Computed values

formula	space group	system	method	remark	E_vac − E_F [eV]	measured
Co3Ni	P4/mmm	(110) surface, 3.4 Å film	vdW-DF-cx	-	4.38	-
YB2 (yttrium diboride)	-	(11-20)-cut slab, ~10 Å thick, outermost Y replaced by Hf	PBEsol	-	4.25	-
Re1 S1 Te1	R3m, rhombohedral	two-dimensional (2D) nanosheet, 3-layer	LDA	doubtful	4.85	-
Mo1 N2 W1(10-10) surface	P-3m1, trigonal	4.9 Å slab	r2SCAN	-	4.61	-
rocksalt niobium monocarbide(110) surface	-	6.3 Å slab	r2SCAN	-	3.90	NbC (Fm-3m): work function 3.8 eV
As1 Nb1 P1 Ta1(100) surface	Imm2, orthorhombic	8.4 Å slab	optB88-vdW	-	4.97	-
As1 Li1 Rh2(110) surface	Fm-3m, cubic	4.1 Å slab	BLYP	-	3.69	-
hexagonal MnNiGe(11-20) surface	P63/mmc, hexagonal	6.1 Å slab	LDA	-	4.62	-
Mo3 Se3 Te5 Zr1	Pm, monoclinic	two-dimensional (2D) nanosheet, 2-layer	vdW-DF-C09	doubtful	5.41	-
B33 ZrNi(010) surface	-	14.8 Å slab	PBEsol	-	3.65	-
Al1 As3 Ga2	-	(11-20)-cut slab, ≈8-Å-thick layer, film plane {110} in the underlying cubic frame, outermost As exchanged for N	LDA	-	4.97	-
PdSe2	Pa-3	(110) surface, 9.0 Å film	optB88-vdW	-	5.08	PdSe2 (puckered pentagonal layered, Pbca): work function 4.88 eV (film, 20 layers, Kelvin probe force microscopy)
Nb1 S4 Sn1	P2/m, monoclinic	two-dimensional (2D) nanosheet, 2-layer	r2SCAN+D3(BJ)	-	5.81	-
CoNi2Si6	Immm	(100) surface, 7.6 Å film	PBEsol	-	4.98	-
PtCu3	P2/m	(100) surface, 4.2 Å film	r2SCAN	-	5.25	-
Ta	Im-3m	(110) surface, 7.0 Å film	PBE	-	4.97	work function 4.74 eV (single crystal, (110) face, value recommended in a review of measurements)